First-principles data

According to vdW-DF-C09, LaRh2Cu4 (I4/mmm) has a density of states within about 0.4 eV of the Fermi energy of 0.758 states/eV per atom.

At the HSE06 level, La6GeSe5 (C2/m) shows a density of states within about 0.4 eV of the Fermi energy of 0.400 states/eV per atom.

According to GGA-PBEsol, ordered Ga0.5Al0.5As0.75Sb0.25 (Cmm2) has a cell volume per atom of 24.3 Å^3/atom.

According to HSE06, the (110) surface of CaSn2S5 (P-1) (7.7 Å film) has an ionization potential of 6.92 eV.

At the r2SCAN+SOC level, Au incorporated on the Zn sublattice (Au_Zn) (8-fold site) in Ca4SnZn3 (R-3m) (1 in 12) shows a density of states within about 0.4 eV of the Fermi energy of 0.558 states/eV per atom.

According to HSE06, CaSe4Y2 (Imma) has a cell volume per atom of 28.4 Å^3/atom.

At the HISS level, the (10-10) surface of CuAuO2 (P63/mmc) (12.9 Å film) shows a theoretical energy band gap of 0.00 eV.

According to r²SCAN, a neutral Mo antisite on the Cu site (Mo_Cu) (next to 9 Al and 3 Mo) in Al8Cu2MoNb (P312) (36-atom cell) has a mean radial displacement of the defect's first coordination shell (positive outward) of 0.021 Å and a maximum host-atom displacement Δr_max of 0.135 Å.

Experimentally, undoped BBr2O3RbZn2 (R32) has an optical gap of 5.79 eV (UV absorption edge). According to HSE06, a neutral Zn antisite on the Br site (Zn_Br) in BBr2O3RbZn2 (R32) (36-atom cell) has a theoretical largest eigenvalue gap in the neighborhood of the Fermi level of 2.853 eV, a theoretical E_LUMO − E_HOMO of 1.384 eV, a total spin magnetic moment of the cell of 1 Bohr magnetons and a maximum atom-resolved spin moment of 0.147 Bohr magnetons.

According to r2SCAN+rVV10, a neutral B vacancy (V_B) in AlAs4BGa2 (R3m) (72-atom cell, from the pure elements) (remark: doubtful) has an E_form of 0.55 eV.

According to r²SCAN, a (11-20) slab of Se2SnTa (P63/mmc) (8.5 Å film) has an average nearest-neighbor distance of 2.630 Å, a slab thickness between the outermost nuclei of 7.325 Å and a minimum atomic pair distance r_min of 2.443 Å.

At the MS0 level, a (100) slab of LuPb2 (I4/mmm) (11.5 Å film) (remark: doubtful: it includes the strain energy of another functional's geometry) shows a surface formation energy of 0.79 J m-2.

According to r²SCAN, ordered Hf0.75Ti0.25O2 (Immm) has a G_Hill of 108.9 GPa, a VRH Young's modulus of 281.6 GPa, a mixing energy relative to TiO2 and HfO2 in the P42/mnm structure of 20.00 meV/atom, an isotropic Poisson ratio (VRH) of 0.293, a longitudinal sound velocity vl (polycrystalline) of 6.741 km/s and a polycrystalline transverse sound velocity of 3.646 km/s.

According to PBEsol+DMFT, BeMn5Te6 (Cm) (remark: not the ground state) has a maximum PM-phase persistent d-shell moment of 4.834 Bohr magnetons and a largest unscreened (instantaneous) d-shell local moment of 4.851 Bohr magnetons.

According to r2SCAN+rVV10, Pb2Sn4S3Se3 (P2/m) has a cell volume per atom of 26.2 Å^3/atom.

According to rev-vdW-DF2, a 2D sheet of Cl4NaOOs (C2/m) (1 layer) (remark: doubtful) has a spin polarization near the Fermi level of -16.05 % and a maximum atom-resolved spin moment of 0.270 Bohr magnetons.

At the r²SCAN level, a neutral C vacancy (V_C) (site 1 of 2) in C3Hf8N3 (P-1) (28-atom cell) shows a mean radial displacement of the defect's first coordination shell (positive outward) of 0.071 Å and a maximum host-atom displacement Δr_max of 0.119 Å.

According to SOGGA11, Ag incorporated on the Au sublattice (Ag_Au) in purple plague (Al2Au) (Fm-3m) (1 in 8) has a substitution energy of 1.56 eV.

According to HSEsol, As2Nb3P4Ta3 (Imm2) has a density of states within about 0.4 eV of the Fermi energy of 0.132 states/eV per atom.

At the GGA-PBEsol level, ordered FrLiZn0.5Hg0.5Se2 (C222) (remark: doubtful) shows a mean high-frequency relative permittivity of 6.352 and a direction-averaged n(0) of 2.520.

According to LAK, BrCdCl2Cs (P4/mmm) (remark: doubtful: the cell and its end members may not have kept one structure) has a mixing energy relative to CsCdCl3 and CsCdBr3 in the Pm-3m structure of 6.051 meV/atom.

According to r²SCAN, the (001) surface of LiMgCl2Br (P21/m) (9.0 Å film) has a surface formation energy of 0.26 J m-2.

According to TPSS, HfTiC2 (R3m) has a density of states within about 0.4 eV of the Fermi energy of 0.159 states/eV per atom.

According to r²SCAN, a neutral Re antisite on the Ta site (Re_Ta) (site 2 of 2) in ReSe8Ta3 (Imm2) (24-atom cell) (remark: doubtful: the average over energy may be far from the value at the Fermi level itself, and can even change the other way) has a density of states within about 0.4 eV of the Fermi energy of 0.146 states/eV per atom.

According to r²SCAN, a (110) slab of GaPdZr2 (P4/mmm) (8.5 Å film) has a workfunction of 3.81 eV.

At the HSE06 level, Al8Fe4Zr (I4/mmm) shows a density of states within about 0.4 eV of the Fermi energy of 0.314 states/eV per atom, a spin polarization near the Fermi level of -16.85 % and a maximum atom-resolved spin moment of 2.409 Bohr magnetons.

According to optB86b-vdW, Y incorporated on the Hf sublattice (Y_Hf) (site 1 of 2) in GeHf3O8 (P2/m) (1 in 6) has a total spin magnetic moment of the cell of 0.973 Bohr magnetons and a maximum atom-resolved spin moment of 0.553 Bohr magnetons.

At the HISS+SOC level, a (110) slab of Cs2H6Si (Fm-3m) (11.8 Å film) shows an EA of 1.57 eV.

According to r²SCAN, AlCr7Ta3V (P3m1) has a density of states within about 0.4 eV of the Fermi energy of 0.753 states/eV per atom.

According to rev-vdW-DF2, a neutral La vacancy (V_La) in GeKLaSe4 (P21) (28-atom cell, from the pure elements) (remark: doubtful: it includes the strain energy of another functional's geometry) has an E_form of 7.52 eV.

At the SevenNet-0 (machine-learned potential) level, FeMnNi2 (C2) shows a compression modulus of 100 GPa.

According to r2SCAN+D3(BJ)-ATM, Te substituting for Bi in K2Ca2SbBi (P4mm) (1 in 4) (remark: doubtful: the moment doesn't fit the electron count, so bands are partly filled on this k-mesh) has a theoretical largest eigenvalue gap in the neighborhood of the Fermi level of 1.629 eV and a theoretical E_LUMO − E_HOMO of 0.000 eV.